C6NbTa3W2 (space group P-62m, No. 189) was studied in PBEsol, where its near-Fermi-level density of states (DOS, window half-width ≈ 0.4 eV) equals 0.601 states/eV per atom and its enthalpy of mixing ΔH_mix from the P-6m2 end members TaNbC2 and TaWC2 equals 11.62 meV atom⁻¹.

Experiment gives AlP (F-43m) a band gap of 2.45 eV (300 K, indirect). Within PBE, cubic aluminum phosphide is found to have a calculated VBM–CBM gap of 1.60 eV.

Within PBE+D3(BJ), a neutral P monovacancy (next to 4 In) in GaIn4P2Sb3 (space group Cm, No. 8) (30-atom cell) is found to have a calculated occupied-unoccupied gap of 0.000 eV.

Within PW91, the (110) O4SiSn surface (space group C222_1, No. 20) (5.1 Å film) (remark: doubtful: it includes the strain energy of another functional's geometry) is found to have an E_surf of 0.37 J m⁻².

the (11-20) C2NbSc surface (space group R-3m, No. 166) (6.4 Å film) was studied in rev-vdW-DF2 (remark: doubtful: it includes the strain energy of another functional's geometry), where its E_surf equals 3.12 J m⁻².

Within PBEsol, the (010) surface of TiGeSi (space group Fdd2) (8.6 Å film) is found to have an E_vac − EF of 3.95 eV.

Within PBEsol, the (111) γ-nickel surface (8.0 Å film) is found to have a near-Fermi-level density of states (DOS, window half-width ≈ 0.2 eV) of 1.763 states/eV per atom, a spin polarisation near the Fermi level of -80.94 % and a maximum atom-resolved spin moment of 0.662 μ_B.

Sc4PdPt3Sb4 (space group P-43m) was studied in PBE (remark: doubtful: it includes the strain energy of another functional's geometry), where its enthalpy of mixing ΔH_mix from the F-43m end members ScPdSb and ScPtSb equals 0.862 meV atom⁻¹.

the (110) NbRu2Ta surface (space group P4/mmm, No. 123) (6.4 Å film) was studied in PBEsol, where its near-Fermi-level density of states (DOS, window half-width ≈ 0.2 eV) equals 0.897 states/eV per atom.

Within PBEsol, Cd incorporated on the Al sublattice in AlAsN2O (space group Cc, No. 9) (1 in 6) is found to have a total spin magnetic moment of the cell of 1 μ_B and a maximum atom-resolved spin moment of 0.192 μ_B.

The (001) surface of OsSe2 (space group Pa-3) (11.9 Å film) was studied in PBEsol, where its ionisation energy equals 4.84 eV.

Within MACE-MPA-0 (machine-learned potential), AsBi6Cl2O8PSb2 (space group P1, No. 1) is found to have a bulk modulus K of 25 GPa.

Within r²SCAN+D3(BJ), Mo4S3Se3Te2 (space group P3m1, No. 156) is found to have a unit-cell parameter a of 3.304 angstrom and a lattice parameter c of 26.12 angstrom.

Sn2Pb2SeS3 (space group I4/mmm) was studied in PBEsol, where its atomic volume equals 25.4 A^3/atom.

The (11-20) surface of LaYO3 (space group P-3m1) (7.5 Å film) was studied in LAK (remark: doubtful: it includes the strain energy of another functional's geometry), where its E_surf equals 1.18 J m⁻².

In the lab, LiGaSe2 (Pna21) shows a volume of 22.98 Å³/atom (diffraction). Within PET-OMAD-S (machine-learned potential), lithium gallium selenide (LiGaSe2) (space group R3m, No. 160) is found to have an atomic volume of 22.9 A^3/atom.

Within LDA, a neutral Si vacancy (4-fold site) in CeIr2Si2 (space group P4/nmm) (30-atom cell, from the pure elements) is found to have an E_form of 2.51 eV.

Within PBE, NbV (space group Cmmm, No. 65) is found to have a unit-cell parameter a of 3.206 angstrom, a length of lattice vector b of 4.633 angstrom, a lattice parameter c of 4.284 angstrom, a theoretical density of 7.507 g/cm^3, a ⟨dNN⟩ of 2.676 angstrom and a shortest interatomic distance of 2.676 angstrom.

Ta substituting for W (site 1 of 2) in TiW4Ru5 (space group P4/mmm) (25% Ta) was studied in r2SCAN, where its unit-cell parameter a equals 2.904 angstrom, its lattice parameter c equals 17.69 angstrom, its average distance from the dopant site to its 12 nearest neighbors equals 2.817 angstrom and its relative change in volume per atom equals 1.265 %.

the (001) Al5Ni surface (space group P2/m, No. 10) (19.7 Å film) was studied in EAM (force field) (remark: doubtful: the cells may differ in a second way, such as a distortion that only some of them made, so their differences needn't come from the stated change), where its E_surf equals 1.00 J m⁻².

Within SevenNet-l3i5 (machine-learned potential), Sb4Se3Te3 (space group C2/m, No. 12) is found to have an atomic volume of 32.0 A^3/atom.

Within r2SCAN, the (010) surface of W3Mo (space group Immm) (4.5 Å film) is found to have an E_vac − EF of 4.61 eV.

A 2D sheet of S2SnZn (space group R3m, No. 160) (2 layers) was studied in PBE0@PBE (remark: doubtful), where its conduction band minimum below the vacuum level equals 3.79 eV.

N incorporated on the O sublattice (next to 1 Sc and 2 Ta) in scandium tantalate (ScTaO4) (space group I-4m2, No. 119) (1 in 20) was studied in PBEsol, where its ΔE_sub equals 5.14 eV.

Within PBE+D3(BJ), MoS3TeW (space group P3m1, No. 156) is found to have a calculated widest band gap in the vicinity of the Fermi level of 0.505 eV and a calculated occupied-unoccupied gap of 0.505 eV.

A neutral S monovacancy (site 2 of 3) in S3Se2Zn5 (space group Cm, No. 8) (30-atom cell, from the pure elements) was studied in PET-OMAD-S (machine-learned potential), where its E_form equals 3.74 eV.

Within LDA, the (010) AlAs5Ga2In2 surface (space group Cm, No. 8) (4.1 Å film) is found to have a conduction band minimum below the vacuum level of 3.89 eV.

A neutral Ti vacancy in HfTiC2 (space group P4/mmm) (32-atom cell, from the pure elements) was studied in MACE-MPA-0 (machine-learned potential), where its E_form equals 7.06 eV.

A neutral Se monovacancy (site 3 of 3) in Sb2SeTe (space group P3m1, No. 156) (36-atom cell) was studied in HSE06, where its calculated occupied-unoccupied gap equals 0.086 eV.

the (110) CoMnNiPt surface (space group Pmm2, No. 25) (6.4 Å film) was studied in PBEsol, where its near-Fermi-level density of states (DOS, window half-width ≈ 0.2 eV) equals 1.138 states/eV per atom, its spin polarisation near the Fermi level equals -42.68 % and its maximum atom-resolved spin moment equals 3.574 μ_B.

Within AM05, CrFeTe2 (space group Imm2, No. 44) is found to have a net spin moment of 1.57 μ_B/atom.

The (100) surface of Au3CuSn4 (space group C2/m) (16.1 Å film) was studied in revPBE+D3(BJ), where its E_vac − EF equals 4.44 eV.